First-principles data

## tetragonal silver indium selenide
a Pourbaix diagram (r²SCAN+rVV10, with tabulated energies of ions and oxides) results
worst-case Pourbaix instability (pH = 13, E = −0.7 to 0.7 V): 0.85 eV per atom